Computed values

| compound | symmetry | system | measured | theory | remark | result |
|---|---|---|---|---|---|---|
| NbSTe | R3m, no. 160 | - | - | PBE+D3(BJ) | - | V/N 22.0 A^3/atom |
| Bi4Te2Se | R-3m, no. 166 | under uniaxial strain of +0.8% in the [1-100] direction | - | GFN1-xTB (tight binding) | - | V/N 30.0 A^3/atom |
| Li2TaNbO6 | R-3, no. 148 | under uniaxial strain of +0.75% in the [0001] direction | - | SevenNet-l3i5 (machine-learned potential) | - | V/N 11.1 A^3/atom |
| GeBi4Te7 | P-3m1 | - | formation enthalpy = -191 kJ/mol (quantitative DTA) | rev-vdW-DF2 | - | formation energy from the elements -0.20 eV per atom |
| SbAlP2 | Cm, no. 8 | - | - | MACE-MPA-0 (machine-learned potential) | - | Voigt–Reuss–Hill shear modulus 17.30 GPa; aggregate Young's modulus Y (VRH) 45.31 GPa; Poisson's ratio from the Hill-averaged bulk and shear moduli 0.310; longitudinal sound speed in the polycrystalline material 4.164 km/s; S-wave velocity of the polycrystalline material 2.186 km/s; Debye temperature derived from elastic moduli 251.8 K |
| Nb6WC2O5 | P3m1, no. 156 | in the unit cell of Nb6WC2N5 | - | revTPSS | - | density of states N(E) averaged over approximately EF ± 0.4 eV 0.397 states/eV per atom |
| CoNi2B3 | Amm2, no. 38 | - | - | SevenNet-l3i5 (machine-learned potential) | - | lowest optical-branch frequency at the BZ center (negative for an imaginary mode) 91.94 cm-1 |
| Nb2Mo2S5Se3 | - | sheet, +2% biaxial strain in its plane | - | revPBE | - | work function 5.73 eV |
| CrMnB8 | C2/m, no. 12 | under uniaxial strain of +2.4% in the [100] direction | - | DFT-PBE | - | V/N 7.5 A^3/atom |
| Hf3NbTi2N6 | C2/m | - | - | PET-OMAD-S (machine-learned potential) | - | lowest optical-branch frequency at the BZ center (negative for an imaginary mode) 54.82 cm-1 |
| alpha-cristobalite-like CO2 | P41212, no. 92 | under uniaxial strain of +0.5% in the [001] direction | - | DFT-PBE | - | average electron effective mass 1.01 m0 |
| BaMoP2O8 | C2/m | +0.8% biaxial strain in the (001) plane | BaMoP2O8 (C2/m): ordered moment = 1.42 μB (for Mo, with a calculated covalent form factor, at 1.5 K, by neutron diffraction, on a powder) | r2SCAN+rVV10 | doubtful: differences from other cells or methods may come from unequal k-meshes, smearings or other settings | max. atomic spin moment ms 1.772 Bohr magnetons |